Formula  Space group  Method  Volume [Å³/atom]  measured
CuBeSe2  P-4m2  DFT (r2SCAN)  18.6  -
rhombohedral PbZrO3  R3c  DFT (r2SCAN)  14.6  PbZrO3 (Pbam): volume 14.25 Å³/atom (300 K, diffraction)
CsSr2I5  Cmcm  HSEsol  47.0  -
Y2Zr3O9  P-1  DFT (r2SCAN)  12.5  -
ZnTeO3  Pnma  DFT (r2SCAN)  12.2  ZnTeO3 (Pbca): volume 14.46 Å³/atom (diffraction)
Hf2N  Fd-3m  DFT (r2SCAN)  15.3  -
CoCu2Al7  I4/mmm  DFT (r2SCAN)  14.8  -
InGe2O6  P-31m  r2SCAN+rVV10  10.6  -
MgGa2SiAs4  I212121  r2SCAN+rVV10  22.8  -
Ba3PdSi  R3  DFT (r2SCAN)  38.2  -
Mg2CdZn2S5  I-4m2  hybrid DFT (HSE06)  22.1  -
CsBaP  Pbcn  r2SCAN+rVV10  37.9  -
Fe5CoB2  Amm2  DFT (r2SCAN)  9.9  -
LaVSb3  Pbcm  r2SCAN+rVV10  25.9  -
Al2SnSi2O8  C2/c  DFT (r2SCAN)  13.9  -
TlBi  P3m1  r2SCAN+rVV10  31.5  -